Computed values

Crystal, Symmetry, System, Method, Remark, Result, observed
Ti2PbSnO6, R-3, -, DFT (PBEsol), doubtful, hole mass (harmonic mean over directions) 1.880 m_e, -
Nb2Cu, No. 123, cell parameters taken from Ga2Cu, DFT (PBEsol), -, density of states within about 0.2 eV of the Fermi level 0.684 states/eV per atom; mean Fermi velocity 4.577 10⁵ m/s; shear modulus (Hill average) 39.95 GPa; Young's modulus (Hill average) 113.1 GPa; elastic constant C11 291.4 GPa; elastic constant C12 165.0 GPa, -
Bi4S3Te3, R3m, +3% biaxial strain in the (001) plane, PBE+D3(BJ), -, lattice constant a 4.314 Å; lattice constant c 55.59 Å; density 7.312 g/cm³; mean distance to the nearest neighbour 2.979 Å; shortest distance from Te to its first shell of neighbours 3.041 Å; longest distance from Te to its first shell of neighbours 3.057 Å, -
ZrGeSi2O8, No. 10, +2% equibiaxial strain in (100), DFT (r2SCAN), -, theoretical smallest direct gap 2.070 eV, -
edgarbaileyite (Hg6Si2O7), -, -1% equibiaxial strain in (010), MACE-MPA-0 (machine-learned potential), -, "energy relative to the unstrained cell 1.731 meV/atom; mean in-plane stress, positive in tension -1.513 GPa", -
FeNiB2, No. 11, [100] axis strained uniaxially by +1.5%, DFT (PBEsol), -, longest distance from Fe to its first shell of neighbours 2.166 Å; mean transverse strain -0.503 %, -
MnB2, P6/mmm, -, DFT (PBEsol), not the ground state, lowest optical phonon at the zone centre (negative if imaginary) 391.1 cm⁻¹, -
GaBN2, R3m, -, PET-OMat-S (machine-learned potential), -, bulk modulus 227 GPa, -
Bi2Te3, No. 166, -1.5% equibiaxial strain in (0001), MS2, -, mean electron effective mass 0.09 electron masses, "unstrained Bi2Te3 (tetradymite, R-3m): electron mass = 0.58 m_e (density-of-states)"
SnSi3CGe3, Cm, -, DFT (PBEsol), -, density of states within about 0.2 eV of the Fermi level 0.181 states/eV per atom, -
In3GaSe3S, P3m1, at 2 GPa, HSE06@PBE, -, theoretical band gap 1.13 eV, -
Ta2NbCo9, No. 123, [110] axis strained uniaxially by -0.75%, DFT (PBE), -, lattice constant a 3.625 Å; lattice constant c 10.95 Å; density 11.37 g/cm³; mean distance to the nearest neighbour 2.553 Å; shortest distance from Nb to its first shell of neighbours 2.553 Å; longest distance from Nb to its first shell of neighbours 2.574 Å, -
nevskite (BiSe), -, "+1.5% biaxial strain in (0001), no Poisson relaxation", PET-OMAD-S+D3(BJ) (machine-learned potential), -, "energy relative to the unstrained cell 3.728 meV/atom; mean in-plane stress, positive in tension 1.393 GPa", -
WMoS2Se2, No. 156, at 2 GPa, PBE0@PBE, -, theoretical smallest direct gap 2.580 eV, "WMoS2Se2 (alloy, P63/mmc): optical gap = 1.74 eV (nanostructure, UV-Vis absorbance)"
Ti2NbTa2C5, No. 160, -, PET-OMat-S (machine-learned potential), -, volume 10.9 Å³ per atom, -
BaAl2SnO6, No. 146, -, SCAN, -, theoretical band gap 2.24 eV, -
Ga2Al2Sb3As, Fmm2, -, DFT (PBEsol), -, formation energy -0.16 eV per atom, -
Al4Sb3P, No. 215, cell parameters taken from Ga4Sb3P, DFT (r2SCAN), -, bulk modulus 67 GPa, -
AgCuAl2, No. 10, -1.2% equibiaxial strain in (001), DFT (r2SCAN), -, "density of states at the Fermi level 0.289 states/eV per atom; mean Fermi velocity 9.148 10⁵ m/s; energy relative to the unstrained cell 2.129 meV/atom; mean in-plane stress, positive in tension -1.706 GPa", -
MgZnSn2O6, No. 6, -, HSE06@PBE, -, theoretical smallest direct gap 2.067 eV, -
Cs2S, No. 194, -, HSE06@PBE, -, theoretical band gap 3.08 eV, -
MoReSn2S8, No. 25, [001] axis strained uniaxially by -0.5%, DFT (PBE), -, density of states within about 0.4 eV of the Fermi level 0.322 states/eV per atom, -
Ga4P2AsSb, No. 160, cell parameters taken from In4P2AsSb, DFT (PBE), -, lowest optical phonon at the zone centre (negative if imaginary) 43.73 cm⁻¹, -
CdZn2SSe2, Cm, +1% uniaxial strain along [100], DFT (PBE), -, volume 24.3 Å³ per atom, -
W2Re2Se7Te, No. 6, -, r²SCAN+D3(BJ), -, density of states within about 0.4 eV of the Fermi level 0.377 states/eV per atom, -
InAlN2, P3m1, +1% biaxial strain in the (0001) plane, revPBE, -, volume 13.8 Å³ per atom, -
Ca2Mn5Co12, No. 166, -, DFT (PBE), -, lattice constant a 8.298 Å; lattice constant c 12.14 Å, -
TaO2, I41/amd, -, DFT (LDA), -, density of states within about 0.2 eV of the Fermi level 0.218 states/eV per atom, -
wurtzite CdSe, -, "+1.5% biaxial strain in (0001), no Poisson relaxation", hybrid DFT (HSE06), -, theoretical band gap 1.57 eV, "unstrained CdSe (hexagonal, P63mc): band gap = 1.74 eV"
CoCl2, -, "two-dimensional structure, uniaxially strained by +1% along a shortest lattice vector", DFT (r2SCAN), -, net magnetic moment 1.00 μB per atom, -
LaYAl2O6, No. 44, +1% equibiaxial strain in (001), MACE-MPA-0 (machine-learned potential), -, "energy relative to the unstrained cell 2.501 meV/atom; mean in-plane stress, positive in tension 3.620 GPa", -
SnGeS2Se2, -, "two-dimensional structure, uniaxially strained by -1% along a shortest lattice vector", DFT (r2SCAN), -, "energy relative to the unstrained cell 0.919 meV/atom; uniaxial stress, positive in tension -0.741 N/m", -